Calculations on the (001) surface plane of Ni₄Al [I4/m, #87] (7.1 Å slab) with DFT (PBEsol) yield a calculated band gap of 0.0 eV.
With HSE06 hybrid DFT, we obtain for the (11-20) surface plane of CsNaCd₂Sb₂ [P-3m1, #164] (4.8 Å slab) (remark: doubtful: this k-mesh is coarse for a metal) an electron affinity of 2.5 eV.
With DFT-LDA, we obtain for CV₂ [Pbcn, #60] a density of states within about 0.4 eV of the Fermi level of 0.683 states/eV per atom.
With OFR2, we obtain for Pt substituting for Ir in Ca2IrInN [P4/mmm] (1 in 6) (remark: doubtful: it includes the strain energy of another functional's geometry) a substitution energy of 0.1 eV.
Experiment gives NdCo2B2 (P-1) a volume of 12.69 Å³/atom (300 K, diffraction). Calculations on NdCo₂B₂ [I4/mmm, #139] with DFT (PBEsol) yield a volume of 12 Å³/atom.
Calculations on the (100) surface of Mo2CoNi [I4/mmm] (3.7 Å film) with DFT (PBEsol) yield a calculated band gap of 0.0 eV.
With r²SCAN+rVV10, we obtain for an Ag_Si center in ε-CoSi (on 1 of 16 sublattice sites) (remark: doubtful: the moment doesn't fit the electron count, so bands are partly filled on this k-mesh) a net spin moment of the cell of 4.552 μB and a largest spin moment on one atom of 0.601 μB.
Calculations on the (110) surface of V3Al [P4/mmm] (6.5 Å film) with SOGGA (remark: doubtful: it includes the strain energy of another functional's geometry) yield a surface energy of 2.7 J/m2.
With r2SCAN meta-GGA, we obtain for SrMn2F6 [P-31m] a largest spin moment on one atom of 4.432 μB.
With HSE06 hybrid DFT, we obtain for a slab model of the (10-10) surface of Hf₆AgSb₂ (~13 Å thick, indexed on the ordered crystal's axes, outermost Hf replaced by Ti) a calculated band gap of 0.0 eV.
With DFT (PBEsol), we obtain for a neutral Ta interstitial in Cs2TaF2Br4 [C2/m] (36-atom cell) a density of states within about 0.4 eV of the Fermi level of 0.305 states/eV per atom.
Calculations on the (110) surface plane of V₂MoPd [P4/mmm, #123] (4.3 Å slab) with PET-OMAD-S (machine-learned potential) yield a surface energy of 2.2 J/m2.